Simulation summary

MACE-MPA-0 (machine-learned potential) gives cubic MnTi$_2$O$_4$ a volume per atom of 11.6 Å³/atom. PET-OMat-S+D3(BJ) (machine-learned potential) gives a 2D sheet of BiSbI$_6$ in R3 (3 layers) a cleaving energy of 0.21 J m⁻². SevenNet-0 (machine-learned potential) predicts that a neutral Te antisite on the Ge site (next to 6 Te) in SnGe$_2$SeTe$_2$ in P3m1 (24-atom cell, from the pure elements) (remark: doubtful: it includes the strain energy of another functional's geometry) has a formation energy of 0.77 eV. DFT (PBEsol) predicts that LaNbO4 in I41/a has an enthalpy of formation of -3.26 eV atom⁻¹. RPBE gives the (100) surface of TaNbAsP in Imm2 (8.4 Å film) a work function φ of 4.24 eV. DFT-LDA gives the (11$\bar{2}$0) surface plane of Hg$_2$Zn$_2$Se$_2$TeS in R3m (10.7 Å film) an E$_{vac}$ − E$_{VBM}$ of 5.53 eV. DFT (PBEsol) gives a film, in (010) orientation, of NiSi (about 8 Å thick, with Co for the outermost Ni) a density of states N(E) averaged over approximately E$_F$ ± 0.2 eV of 0.514 states/eV per atom, a DOS spin polarization near E$_F$ of -18.79 % and a maximum spin magnetic moment on a single atom of 0.308 Bohr magnetons. DFT (PBEsol) gives In2AlP2Sb in Imm2 a m$_h$* (harmonic average over directions) of 0.102 m_e. DFT (PBEsol) predicts that a sheet of 1T-PtSe2 in P-3m1 (2 layers) has an electron affinity (EA) of 4.56 eV. Measurements on LiI (Fm-3m) find a = 6 Å (rock salt, X-ray diffraction) and a density of 4016 kg/m³. DFT (PBE) gives rock salt LiI a lattice parameter a of 6.018 Å, a density of 4.080 g/cm^3, an average nearest-neighbor distance of 3.009 Å and a mean I–neighbor distance (6 nearest neighbors) of 3.009 Å. In the lab, NiSi3P4 (I-42m) shows a = 5.16, c = 10.35 Å. r2SCAN meta-GGA gives NiSi$_3$P$_4$ in I$\bar{4}$2m a lattice parameter a of 5.167 Å and a lattice parameter c of 10.34 Å. In experiments on CrSn2 (Fddd), the volume is 19.60 Å³/atom (diffraction). PET-OMat-S (machine-learned potential) predicts that CrSn$_2$ in P6$_2$22 has a volume per atom of 20.3 Å³/atom. Experiment gives ZnGeP2 (I-42d) a formation enthalpy of -96.7 kJ/mol, or -0.251 eV/atom. DFT (PBE) predicts that chalcopyrite-type ZnGeP$_2$ has an enthalpy of formation of -0.22 eV atom⁻¹. r2SCAN meta-GGA gives the (10$\bar{1}$1) surface plane of Sn$_4$As$_3$ in R$\bar{3}$m (3.6 Å film) (remark: doubtful) a density of states N(E) averaged over approximately E$_F$ ± 0.2 eV of 0.317 states/eV per atom. vdW-DF2 gives a neutral Ta-on-Mo antisite (site 2 of 2) in TaMo2ReS8 in Pmm2 (24-atom cell, from the pure elements) (remark: doubtful: it includes the strain energy of another functional's geometry) a formation energy of -0.28 eV. DFT-LDA gives Fe on the Ni site in NiAl in P4/mmm (under -1% of biaxial strain in the (001) plane, 25% Fe) a density of states N(E) averaged over approximately E$_F$ ± 0.4 eV of 0.534 states/eV per atom, a DOS spin polarization near E$_F$ of 8.41 %, a net spin magnetic moment per cell of 0.552 Bohr magnetons and a maximum spin magnetic moment on a single atom of 0.505 Bohr magnetons.